Computed values

- Cu2ZnGeTe2S2 (space group C2): r2SCAN+rVV10 net spin moment 0.00 μB/atom
- AgHg2InTe4 (space group I-42m): hybrid DFT (HSE06) computed minimum vertical gap between the valence and conduction bands 0.48 eV
- Bi2Te3-type In2Te3: DFT (r2SCAN) spin polarization of the current (negative for minority spin) 0.00 %, ωp,min over all directions 2.49 eV, largest principal plasma frequency 3.37 eV, ρλ figure of merit 43.7 10⁻¹⁶ Ω m², ρ × λ (best axis) 29.7 10⁻¹⁶ Ω m², worst-axis ρλ product 57.1 10⁻¹⁶ Ω m²
- AlHf4N3 (10-11) surface (space group P6_3/mmc): DFT (PBEsol) specific surface energy 2.21 J/m2
- double perovskite Ba2MnWO6 (space group Fm-3m): r2SCAN+U shear modulus 68 GPa, modulus of elasticity 175 GPa
- Mg2CdSe3 (space group Cc): PBEsol, with HSE06's band energies acoustic-phonon share of the inverse hole mobility 1/μh (nearest 5%) 10 %, hole transport relaxation time τh 14 fs, full-matrix-element hole mobility along the axis where it is largest 26 cm²/Vs, absolute value of the Seebeck coefficient S at p = 10¹⁸ cm⁻³ (p-type, same model) 520 μV/K, hole density-of-states effective mass (HSE06 bands) 1.49 m₀, hole mobility weighted by the density-of-states effective mass to the power 3/2 39 cm²/Vs
- chalcopyrite ZnSiP2: hybrid DFT (HSE06) computed minimum vertical gap between the valence and conduction bands 1.98 eV; vs experimental value: smallest direct gap = 2.96 eV (298 K)
- MgCd2Se2S (space group Cmc2_1): DFT (r2SCAN) shear modulus 16 GPa, modulus of elasticity 45 GPa
- PrThCo4 (space group R3m): DFT (r2SCAN) (remark: 4f moments left out) net spin moment 0.00 μB/atom
- SnSe2 (space group Fd-3m): DFT (r2SCAN) average volume per atom 27.2 Å^3/atom; vs experimental value: SnSe2 (P-3m1): volume = 25.73 Å³/atom (diffraction)
- Nb6Si5 (space group Ibam), (170) surface: DFT (r2SCAN) specific surface energy 2.27 J/m2
- Li6Mg (space group R-3): DFT (r2SCAN) net spin moment 0.00 μB/atom
- Ti3GeN (space group Cmcm): DFT (r2SCAN) shear modulus 107 GPa, modulus of elasticity 267 GPa
- Li2MgCdP2 (space group I-42d): Slack's formula on r2SCAN's elastic constants Slack-model lattice thermal conductivity κL at room temperature 11.23 W/(m K)
- GdB2C2 (space group P4/mbm): DFT (r2SCAN) density ρ 6.44 g cm⁻³, ΔE vs. competing phases -69 meV atom⁻¹, crystal binding energy relative to isolated atoms 6.84 eV atom⁻¹, total DOS at the Fermi energy 0.17 per eV per atom
- NaSbTe2 (space group R-3m): r2SCAN+rVV10 average volume per atom 31.0 Å^3/atom